[PBEsol] Ni2Cu3Al5 (Cm), Co substituting for Ni (12-fold site), 25% Co: electronic DOS in a window of about ±0.4 eV centered on the Fermi energy = 0.326 states/eV per atom
[PBE] zirconium monocarbide (ZrC), thin (001)-oriented layer, thickness ~9 Å, Hf replacing the outermost Zr atoms: WF = 4.1 eV
[LDA] A15 Nb3Pb (Pm-3n), neutral H interstitial, 32-atom cell, Pb-rich (remark: doubtful: it includes the strain energy of another functional's geometry): energy of formation = -0.7 eV
[PBEsol] Ga3Al2P3As2 (Imm2): calculated band gap Eg = 1.3 eV
[r²SCAN+rVV10] LiInSe2 (Pna21), (010) surface, 8.6 Å film: calculated minimum direct energy gap = 2.210 eV [experiment: bulk LiInSe2 (Pna21): band gap 2.85 eV]
[PBEsol] Zn2GaAl3O8 (R-3m, rhombohedral), point defect Cu_Zn, 1 out of 4: unit-cell parameter a = 5.738 Å, c = 14.29 Å, mean dopant-site bond length (CN = 4) = 1.962 Å, relative change in mean atomic volume = -0.084 %
[HSE06@PBE] InGaAl4N6 (Cm, monoclinic): calculated maximum gap around the Fermi energy = 3.562 eV, calculated energy gap between occupied and unoccupied states = 3.562 eV
[PBEsol] NiFe (C2/m), (100) surface, 16.2 Å film: mean NN distance = 2.446 Å, separation of the film's two opposite outermost atomic planes = 14.18 Å, min. internuclear distance = 2.419 Å
[BLYP] SnSi3CGe3 (Cm), (010) surface, 11.4 Å film: WF = 4.0 eV
[PBE] Cu2ScGaO4 (P-3m1, trigonal), point defect Ti_Ga, 1 out of 4: ΔE_sub = -2.2 eV
[HSE06@PBE] pyrite-type magnesium peroxide: calculated maximum gap around the Fermi energy = 6.168 eV, calculated energy gap between occupied and unoccupied states = 6.168 eV [experiment: MgO2 (Pa-3): optical gap 4.41 eV (nanostructure, UV-Vis absorption)]
[PBEsol] Cs4Sn3PbF12 (Im-3m, cubic): crystal density = 5.189 g/cc, mean NN distance = 2.546 Å, unit-cell parameter a = 9.460 Å, average nearest-neighbor distance around Pb (CN = 6) = 2.404 Å, average nearest-neighbor distance around Sn (CN = 6) = 2.352 Å